(110) PdNi3 surface (P4/mmm, #123), 5.5 Å film by DFT (PBEsol) -> average nearest-neighbor distance 2.415 angstrom, geometric slab thickness excluding atomic radii 3.904 angstrom, shortest interatomic distance d_min 2.348 angstrom
(100) InTaO3 surface (C2/m, #12), 9.5 Å film by DFT (LDA) -> calculated lowest direct bandgap 1.046 eV
PtCoRh4Al6 (Amm2, #38) by hybrid DFT (HSE06) (remark: doubtful: it includes the strain energy of another functional's geometry) -> ΔH_mix relative to PtCo5Al6 (Cmmm) and PtRh5Al6 (Cmmm) 31.39 meV atom⁻¹
CrB2 (P6_3/mmc, #194), neutral vacant B site (Va_B) (site 2 of 3), 48-atom cell by HSE12 -> electronic density of states near the Fermi level (within about 0.4 eV) 0.225 states/eV per atom
(100) HfMoO4 surface (Cmmm, #65), 13.4 Å film by hybrid DFT (HSE06) -> ionization potential (IP) 5.5 eV
BaAlSnH, (11-20) slab, about 11 Å thick (on the ordered crystal's own axes), with I for the outermost H by mTASK -> ionization potential (IP) 4.1 eV
NbPtB (Cmcm, #63), neutral O at an interstitial site (O_i), 30-atom cell by DFT (PBEsol) -> electronic density of states near the Fermi level (within about 0.4 eV) 0.375 states/eV per atom
Fr2TlAlF6 (Fm-3m, #225), Ge at the Al position (Ge_Al), 1 in 4 by BEEF-vdW -> calculated maximum bandgap in the neighbourhood of the Fermi energy 3.415 eV, calculated gap between the highest occupied and lowest unoccupied levels 0.000 eV
Sr3InO (P6_3/mmc, #194) by DFT (r2SCAN) -> enthalpy of formation -1.5 eV/atom
Ca4Ir (Pm-3m, #221) by DFT (r2SCAN) -> electronic density of states near the Fermi level (within about 0.4 eV) 0.608 states/eV per atom
LiCeCu2P2 (P-3m1, #164) by DFT (PBEsol) (remark: doubtful) -> electronic density of states near the Fermi level (within about 0.2 eV) 1.154 states/eV per atom
ZnO (Pbca, #61) by r²SCAN+D4 -> mean atomic volume 12 Å³ per atom; vs experiment: ZnO (P63mc): volume 11.90 Å³/atom (293 K, diffraction)